Simulation summary

Q: What does LAK give for LaTe<sub>3</sub> (space group Cmcm)?
A: The density of states within about 0.2 eV of the Fermi level is 0.201 states/eV per atom.

Task: estimate the DFT (PBE) result for NiCo<sub>2</sub>Fe<sub>3</sub> (space group Cmmm) ((010) in-plane biaxial strain of +1.5%).
Answer: density of states within about 0.2 eV of the Fermi level 0.991 states/eV per atom, spin polarisation near the Fermi level -71.46 %, largest spin moment on one atom 2.771 μB and mean in-plane stress, positive in tension 4.179 GPa

Q: What does DFT (PBE) give for PtNi (space group Pm-3m)?
A: The density of states within about 0.2 eV of the Fermi level is 1.655 states/eV per atom and the energy relative to the P4/mmm structure is 81.89 meV/atom.

Task: estimate the r2SCAN+rVV10 result for Zr3Ti2N5 (space group C2/m).
Answer: density of states within about 0.2 eV of the Fermi level 0.384 states/eV per atom

Q: What does DFT (r2SCAN) give for HfNbC2 (space group P4/mmm) (-1.6% biaxial strain in the (100) plane)?
A: The density of states within about 0.2 eV of the Fermi level is 0.274 states/eV per atom, the mean Fermi velocity is 7.664 10⁵ m/s, the energy relative to the unstrained cell is 12.49 meV/atom and the mean in-plane stress, positive in tension is -10.54 GPa.

Q: What does DFT (PBEsol) give for Y (space group Im-3m) (at 6 GPa)?
A: The density of states within about 0.2 eV of the Fermi level is 2.281 states/eV per atom, the mean Fermi velocity is 2.975 10⁵ m/s and the enthalpy relative to the hcp structure is 125.5 meV/atom.

Q: What does DFT (PBE) give for TaTiSi<sub>2</sub> (space group P-6m2) (+2.4% uniaxial strain parallel to [001])?
A: The density of states within about 0.2 eV of the Fermi level is 0.509 states/eV per atom and the mean Fermi velocity is 5.637 10⁵ m/s.

Q: What does DFT (PBEsol) give for Ba2SrSi6 (space group P-3m1) (-0.75% biaxial strain in the (10-10) plane)?
A: The density of states within about 0.2 eV of the Fermi level is 0.315 states/eV per atom, the energy relative to the unstrained cell is 0.950 meV/atom and the mean in-plane stress, positive in tension is -0.774 GPa.

Task: estimate the DFT (PBEsol) result for Ru<sub>3</sub>Si<sub>2</sub> (space group P-6m2).
Answer: density of states within about 0.2 eV of the Fermi level 1.017 states/eV per atom

Q: What does DFT (PBE) give for Al<sub>5</sub>Ag<sub>3</sub> (space group Amm2)?
A: The density of states within about 0.2 eV of the Fermi level is 0.344 states/eV per atom.

Task: estimate the DFT (r2SCAN) result for RuBiO<sub>3</sub> (space group Pm-3m).
Answer: density of states within about 0.2 eV of the Fermi level 0.570 states/eV per atom, spin polarisation near the Fermi level -74.75 % and largest spin moment on one atom 0.886 μB

Task: estimate the DFT (LDA) result for Ag<sub>3</sub>IrN (space group Pm-3m).
Answer: density of states within about 0.2 eV of the Fermi level 0.778 states/eV per atom

Q: What does DFT (LDA) give for rock-salt TiC (space group Fm-3m)?
A: The density of states within about 0.2 eV of the Fermi level is 0.155 states/eV per atom and the mean Fermi velocity is 5.526 10⁵ m/s.

Q: What does DFT (LDA) give for Pb<sub>3</sub>Sn (space group P-4m2) (lattice fixed to that of GePb<sub>3</sub>)?
A: The density of states within about 0.2 eV of the Fermi level is 0.224 states/eV per atom.

Q: What does DFT (r2SCAN) give for PdPtSi<sub>2</sub> (space group Pmn2<sub>1</sub>) ((010) in-plane biaxial strain of +2%)?
A: The density of states within about 0.2 eV of the Fermi level is 0.267 states/eV per atom and the mean in-plane stress, positive in tension is 5.929 GPa.

Task: estimate the DFT (PBEsol) result for high-temperature hexagonal CuCsCl<sub>3</sub> (lattice fixed to that of CsCuBr<sub>3</sub>) (remark: doubtful).
Answer: density of states within about 0.2 eV of the Fermi level 0.861 states/eV per atom, spin polarisation near the Fermi level -97.30 % and largest spin moment on one atom 0.523 μB
Measurements on CuCsCl3 (P6122) find an ordered moment of 0.58 μB (for Cu, at 4.2 K, by neutron diffraction, on a single crystal).

Task: estimate the RPBE result for LaRuSi3 (space group I4mm).
Answer: density of states within about 0.2 eV of the Fermi level 0.389 states/eV per atom

Task: estimate the DFT (PBEsol) result for gamma-MoC (space group P-6m2) (at 10 GPa).
Answer: density of states within about 0.2 eV of the Fermi level 0.202 states/eV per atom, mean Fermi velocity 5.946 10⁵ m/s and enthalpy relative to the NiAs type structure -167.0 meV/atom

Q: What does DFT (PBEsol) give for PbSi<sub>2</sub>CGe<sub>2</sub> (space group P3m1) (remark: doubtful)?
A: The density of states within about 0.2 eV of the Fermi level is 0.321 states/eV per atom.

Q: What does DFT (LDA) give for Au2VCS (space group P-6m2) (on the lattice of Tl2VCS)?
A: The density of states within about 0.2 eV of the Fermi level is 0.869 states/eV per atom.

Q: What does DFT (r2SCAN) give for NbMo3N4 (space group P-6m2) (+2% biaxial strain in the (10-10) plane)?
A: The density of states within about 0.2 eV of the Fermi level is 0.344 states/eV per atom, the energy relative to the unstrained cell is 18.14 meV/atom and the mean in-plane stress, positive in tension is 14.03 GPa.

Q: What does DFT (r2SCAN) give for Al<sub>4</sub>Ag (space group P-6m2)?
A: The density of states within about 0.2 eV of the Fermi level is 0.345 states/eV per atom.

Task: estimate the DFT (PBE) result for TiNbCu4 (space group F-43m) (+1% biaxial strain in the (001) plane).
Answer: density of states within about 0.2 eV of the Fermi level 1.674 states/eV per atom

Task: estimate the DFT (LDA) result for a 2D sheet of MoTiTe<sub>4</sub>.
Answer: density of states within about 0.2 eV of the Fermi level 0.644 states/eV per atom